Within r²SCAN, RbY2Ti2TaO10 (P21/c, No. 14) is found to have a weighted surface energy of the Wulff shape of 0.57 J m⁻², a surface area fraction of the dominant form on the equilibrium crystal shape of 58 %, a flatness of the Wulff polyhedron of 2.85, an elongation of the Wulff shape of 1.02, a Wadell sphericity of the Wulff polyhedron of 0.71 and an energy of formation of a 5 nm nanocrystal of -3.293 eV atom⁻¹.
Within HSE, MgMoO4 (Cmcm, No. 63) is found to have a computed min. direct gap of 5.48 eV. Experimentally, MgMoO4 (C2/m) has an optical gap of 4.97 eV (the energy at which the edge's Urbach tails converge, from 100 to 500 K, by optical absorption, on a single crystal).
Within LDA, a (0001)-oriented surface of Pt2Ti5N4 (P-3m1, No. 164) is found to have a surface energy per unit area of 1.43 J m⁻².
Within r2SCAN+rVV10, Ca2Ir (Fd-3m, No. 227) is found to have a shear modulus μ of 6 GPa and a Young's modulus of 16 GPa.
Within GGA-PBEsol, Ta3B2C2 (P-6m2) is found to have a formation energy from the elements of -0.68 eV atom⁻¹.
ThHf2Se6 (P-31m, No. 162) was studied in r2SCAN+rVV10, where its volumetric mass density equals 7.02 g cm⁻³, its signed distance to the hull of all other phases (positive above) equals 81 meV per atom and its cohesive energy (E_coh) equals 5.62 eV atom⁻¹.
Ba5Ca3Te8 (R-3m, No. 166) was studied in HSE, where its computed energy gap equals 2.16 eV.
Within HSE, Mg2SbI (I-42d, No. 122) is found to have a computed min. direct gap of 2.44 eV and a computed band gap with SOC of 2.21 eV.
PdReN2 (P63/mmc, No. 194) was studied in r²SCAN, where its cell volume per atom equals 11.1 A^3/atom.
Within LDA, IrPd11Au4Sn13Sb3 (P3m1) is found to have a volumetric mass density of 10.62 g cm⁻³, a signed distance to the hull of all other phases (positive above) of 28 meV per atom and a N(EF) of 0.48 per eV per atom.
KW7N12 (P-31m, No. 162) was studied in r²SCAN, where its net spin moment equals 0.00 μB/atom.
The (001) surface of MnPt4 (C2/m) was studied in r²SCAN, where its molecular H2 adsorption energy (DFT, r2SCAN) equals -0.10 eV.
Within r²SCAN, double perovskite Eu2HoTaO6 (remark: 4f moments left out) is found to have a largest site-resolved magnetic moment of 6.65 μB, a magnetization of 0.00 T and an energy of the lowest non-ferromagnetic order relative to the ferromagnetic state of -3 meV per magnetic atom.
Within r²SCAN, TlZr3Te2 (P4/mmm, No. 123) is found to have a formation energy from the elements of -0.65 eV atom⁻¹.
The (11-20) surface of BaIrF6 (R-3) was studied in the study of adsorption in HSE06+D4 (starting from r2SCAN's structures), where its ΔE_H* (HSE06+D4) equals -0.96 eV.
Within r2SCAN+U, CaMgMnO4 (Pmc21, No. 26) is found to have a shear modulus μ of 106 GPa and a Young's modulus of 263 GPa.
Within r²SCAN, a (20-1)-oriented surface of Ba4Ti4Ge5O22 (C2/m, No. 12) (remark: may be polar) is found to have a surface energy per unit area of 1.38 J m⁻².
Within r²SCAN, the (001) surface of ScFeCo (Imma) is found to have an electron work function of 3.55 eV.
Al2C (R-3m, No. 166) was studied in r²SCAN, where its formation energy from the elements equals -0.03 eV atom⁻¹.
Sr2Ca3CdO6 (Fddd) was studied in HSE, where its computed min. direct gap equals 4.54 eV and its computed band gap with SOC equals 4.36 eV.
Within r2SCAN+rVV10, ZnBeS2 (P41212, No. 92) is found to have a shear modulus μ of 29 GPa and a Young's modulus of 79 GPa.
Within r²SCAN, V2Mo3O14 (P21/m) is found to have a net spin moment of 0.00 μB/atom.
Sc5Ge2S3 (Cmmm, No. 65) was studied in r²SCAN, where its bulk modulus B0 equals 101 GPa.
Pb2UO5 (P2/c, No. 13) was studied in HSE06+D3, where its formation energy from the elements equals -2.14 eV atom⁻¹.
Hf2TaNbC4 (R-3m, No. 166) was studied in r²SCAN, where its net spin moment equals 0.00 μB/atom.
A neutral Co vacancy in Mn2CoNiGe2 (P21/m) was studied in r²SCAN, where its total magnetic moment change ΔM upon vacancy formation equals -1.33 μB.
Within r2SCAN+U, MgMnMo3O8 (P63mc, No. 186) is found to have a formation energy from the elements of -2.13 eV atom⁻¹.
La5Nd2O10 (R-3m) was studied in r²SCAN, where its shear modulus μ equals 46 GPa and its Young's modulus equals 124 GPa.
Within the study of a defect (r2SCAN, against HSE06's band edges), the hydrogen interstitial (H_i) in Ag20Ge10OS20 (P-1, No. 2) is found to have a formation energy of the defect with the Fermi level at mid-gap, under growth conditions that favour it of 1.24 eV.
Within r²SCAN, a (11-1)-oriented surface of Sr2ErNbO6 (C2/m, No. 12) (remark: 4f levels left out) is found to have an ionization energy of 4.66 eV.
Within HSE, Li2SrO2 (P-3m1, No. 164) is found to have a computed min. direct gap of 5.97 eV, a computed band gap with SOC of 5.79 eV, a volumetric mass density of 3.72 g cm⁻³ and a signed distance to the hull of all other phases (positive above) of 71 meV per atom.
LuTi5Pt5AuGe6 (Pmm2, No. 25) was studied in r²SCAN, where its formation energy from the elements equals -0.91 eV atom⁻¹.